Computed values

Calculations on orthorhombic IrSi with PBE yield a volume per atom of 14.4 A^3/atom. Measurements on IrSi (Pnma) find a volume of 13.99 Å³/atom (diffraction).

With revTPSS, we obtain for YbNaS2 in R-3m, No. 166 a volume per atom of 22.1 A^3/atom. Experiment gives it a volume of 21.68 Å³/atom (293 K, diffraction).

With HSE06+D3, we obtain for rock-salt EuS a volume per atom of 25.1 A^3/atom. Experimentally, it has a volume of 26.58 Å³/atom (diffraction).

With r²SCANh, we obtain for NaB15 in Imma, No. 74 a volume per atom of 7.9 A^3/atom. Measurements on it find a volume of 7.92 Å³/atom (diffraction).

With AM05, we obtain for Ru2Ge3 in P-4c2, No. 116 a volume per atom of 15.0 A^3/atom. Experiment gives it a volume of 14.76 Å³/atom (diffraction).

Calculations on Nb3CuO8 in P2_1/c, No. 14 with r²SCAN yield a volume per atom of 11.6 A^3/atom. When Nb3CuO8 (P21/c) is measured, the volume is 11.67 Å³/atom (diffraction).

With SCAN, we obtain for LuSi in Cmcm, No. 63 a volume per atom of 19.6 A^3/atom.

Calculations on ZnYCsSe3 in Cmcm, No. 63 with rVV10 yield a volume per atom of 30.5 A^3/atom. Experiment gives it a volume of 29.82 Å³/atom (153 K, diffraction).

With BEEF-vdW, we obtain for matlockite-type SrClF in P4/nmm, No. 129 a volume per atom of 21.0 A^3/atom. Experimentally, SrClF (P4/nmm) has a volume of 19.74 Å³/atom (diffraction).

Calculations on ferroelectric NbLiO3 in R3c, No. 161 with vdW-DF-cx yield a volume per atom of 10.6 A^3/atom. Measurements on it find a volume of 10.62 Å³/atom (300 K, diffraction).

Calculations on BiPS4 in Ibca, No. 73 with PBE0 yield a volume per atom of 25.1 A^3/atom. When BiPS4 (Ibca) is measured, the volume is 24.13 Å³/atom (diffraction).

Calculations on helvite (Mn4Be3Si3O12S) with HSEsol yield a volume per atom of 12.1 A^3/atom. When it is measured, the volume is 12.14 Å³/atom (diffraction).

With RPBE, we obtain for L12 Rh3Zr a volume per atom of 15.8 A^3/atom. In experiments on Rh3Zr (Pm-3m), the volume is 14.68 Å³/atom (diffraction).

Calculations on rock-salt BaS with HSEsol yield a volume per atom of 31.9 A^3/atom. As measured, BaS (Fm-3m) has a volume of 32.58 Å³/atom (diffraction).

Calculations on SiB6 in Pm-3m, No. 221 with vdW-DF-cx yield a volume per atom of 10.1 A^3/atom. Measurements on SiB6 (Pm-3m) find a volume of 10.06 Å³/atom (diffraction).

Calculations on TlSe-type TlS with revPBE yield a volume per atom of 29.8 A^3/atom. Experimentally, it has a volume of 25.76 Å³/atom (diffraction).

With r²SCAN0, we obtain for orthorhombic CaCl2 in Pnnm, No. 58 a volume per atom of 28.1 A^3/atom. As measured, CaCl2 (Pnnm) has a volume of 28.09 Å³/atom (diffraction).

Calculations on GaAgTe2 in I-42d, No. 122 with revTPSS yield a volume per atom of 30.5 A^3/atom. As measured, GaAgTe2 (I-42d) has a volume of 29.51 Å³/atom (diffraction).

With HSEsol, we obtain for LaPd2As2 in I4/mmm a volume per atom of 18.9 A^3/atom.

With r²SCAN+D4, we obtain for Cs5P5Se12 in P-4 a volume per atom of 33.7 A^3/atom. Measurements on Cs5P5Se12 (P-4) find a volume of 33.46 Å³/atom (292 K, diffraction).

Calculations on A15 Cr3Si with AM05 yield a volume per atom of 11.1 A^3/atom. Experiment gives it a volume of 11.81 Å³/atom (diffraction).

With vdW-DF3-opt2, we obtain for calcite CaCO3 a volume per atom of 12.2 A^3/atom. Experimentally, CaCO3 (R-3c) has a volume of 12.26 Å³/atom (diffraction).

With revPBE, we obtain for hcp Ho in P63/mmc a volume per atom of 32.4 A^3/atom. As measured, it has a volume of 31.12 Å³/atom (diffraction).

Calculations on Ru with OFR2 yield a volume per atom of 13.4 A^3/atom. Experiment gives it a volume of 13.55 Å³/atom (diffraction).

Calculations on CeTe3 in Cmcm, No. 63 with optB86b-vdW yield a volume per atom of 30.8 A^3/atom. In the lab, CeTe3 (Ama2) shows a volume of 31.13 Å³/atom (diffraction).

Calculations on KCl with optB86b-vdW yield a volume per atom of 30.5 A^3/atom. When KCl (Fm-3m) is measured, the volume is 31.08 Å³/atom (298 K, diffraction).

With r²SCAN+D3, we obtain for CdI2-type MgI2 in P-3m1 a volume per atom of 34.4 A^3/atom. In the lab, it shows a volume of 34.18 Å³/atom (150 K, diffraction).

Calculations on Ba6Al4(B6O13)(B6O14)(BO3)2 in P-1 with LAK yield a volume per atom of 12.7 A^3/atom. Experiment gives it a volume of 12.44 Å³/atom (290 K, diffraction).

Calculations on Heusler TiCo2Si with PBE0 yield a volume per atom of 11.8 A^3/atom.

Calculations on PdErSb in F-43m, No. 216 with vdW-DF2 yield a volume per atom of 25.7 A^3/atom.

Calculations on jeppeite (Ti6K2O13) with revPBE yield a volume per atom of 13.3 A^3/atom. In the lab, it shows a volume of 12.73 Å³/atom (diffraction).

Calculations on RhGa3 in P42/mnm with r²SCAN yield a volume per atom of 17.3 A^3/atom. When RhGa3 (Cmc21) is measured, the volume is 15.56 Å³/atom (diffraction).